First-principles data

compound & space group & case & experimental value & functional & remark & volume [Å³/atom] \\
\hline
YAl2SiGe & P3m1 & 1 + 1 superlattice & - & PBEsol & - & 20.0 \\
NbTiSiGe & Pmm2, #25 & - & - & AM05 & - & 15.5 \\
HfSi₂C₃ & P6₃mc, #186 & - & - & r2SCAN & - & 12.1 \\
AlInO₃ & P6₃/mmc, #194 & - & - & PBEsol & - & 10.9 \\
Co4AgAuZn2 & P2/m & 1 + 1 superlattice & - & PET-OMat-S (machine-learned potential) & - & 13.5 \\
InGaPBi & P3m1, #156 & - & - & PET-MAD-S 1.6 (machine-learned potential) & - & 28.7 \\
Zr₃O & P6₃22, #182 & - & Zr3O (R-3c): volume 17.83 Å³/atom (diffraction) & PBEsol & - & 17.4 \\
Ni & - & - & volume 10.94 Å³/atom (293 K, diffraction) & PBE & - & 10.9 \\
ZnCd₃S₂Te₂ & Pm, #6 & - & - & Stillinger-Weber (force field) & - & 27.6 \\
InTi₂N MAX phase & - & - & - & PET-MAD-S 1.6 (machine-learned potential) & - & 14.4 \\
NaLiTe & P4/nmm & - & NaLiTe (Pnma): volume 25.07 Å³/atom (diffraction) & PBEsol & - & 24.5 \\
Bi₃Sn₃Th₂ & R3̄m, #166 & m/n superlattice, m = 1, n = 1 & - & PBEsol & - & 27.5 \\
Co₂GeSi & P2₁/m, #11 & - & - & PBE & - & 12.5 \\
TiHfLaKO₆ & Pmm2, #25 & m/n superlattice, m = 2, n = 2 & - & SevenNet-0+D3(BJ) (machine-learned potential) & - & 13.0 \\
ScLaO₃ & P6₃/mmc, #194 & - & ScLaO3 (Pnma): volume 13.31 Å³/atom (diffraction) & MACE-MPA-0 (machine-learned potential) & - & 15.2 \\
In3Ga3P2As2Sb2 & Pmm2 & 1 + 1 superlattice & - & PET-MAD-S 1.6+D3(BJ) (machine-learned potential) & - & 26.2 \\
Y3AlC & Pm-3m & - & - & r2SCAN & - & 23.4 \\
ZnCd₂Se₂Te & Imm2, #44 & - & - & Stillinger-Weber (force field) & - & 27.9 \\
In2GaAs3 & I-4m2 & - & - & PBE & - & 27.6 \\
GaB₂N₃ & P3m1, #156 & - & - & PBEsol & - & 7.6 \\
WMoS4 & P-6m2 & - & - & GFN1-xTB (tight binding) & doubtful: it relaxed to a cell whose proportions differ from the given one's by over 8% & 17.3 \\
Li2Al2P2IBr & P3m1 & 2 + 2 superlattice & - & MACE-MPA-0 (machine-learned potential) & - & 26.3 \\
Ga2PAs & Cm & - & - & GFN1-xTB (tight binding) & - & 23.2 \\
Sc2InGaAl2N6 & P4mm & 2 + 2 superlattice & - & PET-OMat-S (machine-learned potential) & - & 10.6 \\
Li2HfV & Pmmm & - & - & PET-OMAD-S (machine-learned potential) & - & 16.7 \\
Cd4TeSSe2 & P2/m & 2 + 2 superlattice & - & PBE & - & 25.2 \\
α-Zr & P63/mmc & - & volume 23.28 Å³/atom (diffraction) & PBEsol & - & 22.5 \\
TiZrBa₂O₆ & P4/mmm, #123 & m/n superlattice, m = 2, n = 2 & - & PET-OMat-S (machine-learned potential) & - & 14.2 \\
Al₂AsSb & R3m, #160 & - & - & PBE & - & 26.8 \\
MnZnSeS & P3m1, #156 & m/n superlattice, m = 4, n = 4 & - & PET-OMat-S (machine-learned potential) & - & 23.0 \\
SrO2 & Cmcm & - & SrO2 (I4/mmm): volume 13.76 Å³/atom (diffraction) & SevenNet-0 (machine-learned potential) & - & 18.1 \\
In4P2SbAs & P-4m2 & 2 + 2 superlattice & - & PET-MAD-S 1.6+D3(BJ) (machine-learned potential) & - & 28.1 \\